DFT results

Compound; Symmetry; Case; Method; Remark; Result; measured
calcite (CCaO₃); -; -; DFT (r2SCAN); -; cohesive energy per atom 6.08 eV atom⁻¹; cohesive energy = 2850 kJ/mol (standard enthalpy of atomization)
layered CoLiO₂; R3̄m; -; optB86b-vdW; -; E_f -1.66 eV atom⁻¹; formation enthalpy = -678.1 kJ/mol (powder, 298 K, high-temperature oxide melt drop solution calorimetry)
MgGa2S4; C2/c; -; r2SCAN+rVV10; -; E_f -1.09 eV atom⁻¹; -
delafossite LaCuO2; R-3m; -; RPBE; the highest polar mode's; Γ-point TO mode frequency 559 1/cm; -
beryllonite (BeNaO₄P); -; -; PBE+D3; -; E_f -2.49 eV atom⁻¹; -
tetragonal AgGaS₂; -; -; DFT (PBEsol); -; incompressibility 72 GPa; bulk modulus = 60 GPa (give or take 8, by high-pressure x-ray diffraction)
Cu₂O₂Sr; I4₁/amd; -; revPBE; -; "a 5.637 Å; unit cell dimension c 9.852 Å"; a = 5.48, c = 9.82 Å
cotunnite-type Cl₂Sn; -; -; PET-MAD (a learned potential that was trained on r2SCAN), at its own relaxed structure and not DFT's; -; average volume per atom 27.7 Å³/atom; volume = 26.49 Å³/atom (diffraction)
BaF₄Mn; Cmc2₁; -; PBE0; -; "elastic tensor component C33 73.9 GPa; elastic tensor component C44 19.8 GPa; elastic tensor component C66 21.5 GPa"; -
bcc Mo; -; -; r2SCANh; -; magnetic moment 0.00 μB per atom; -
lacunar spinel AlS₈V₄; F4̄3m; -; PBE+D3; -; site-resolved spin magnetic moment of V 0.58 μB; -
GdPt; Pnma; -; r2SCAN+D4; -; magnetic moment 3.65 μB per atom; saturation moment per atom = 3.35 μB (polycrystal, 4.2 K, spontaneous magnetization)
scheelite-type O₄PbW; I4₁/a; -; HSE06+D3; D3 may have made this false; "elastic tensor component C33 96.8 GPa; elastic tensor component C44 26.9 GPa; elastic tensor component C66 43.3 GPa"; -
Na2O; Fm-3m; -; HSEsol; -; E_f -1.24 eV atom⁻¹; formation enthalpy = -415.2 kJ/mol, or -1.434 eV/atom (298 K)
beta-MnS; F-43m; -; PBE+U; -; average volume per atom 23.1 Å³/atom; volume = 21.95 Å³/atom (diffraction)
rutile O₂Sn; P4₂/mnm; on the r2SCAN structure; G0W0@PBE; -; calculated lowest direct bandgap 2.94 eV; band gap = 3.5 eV (approximate)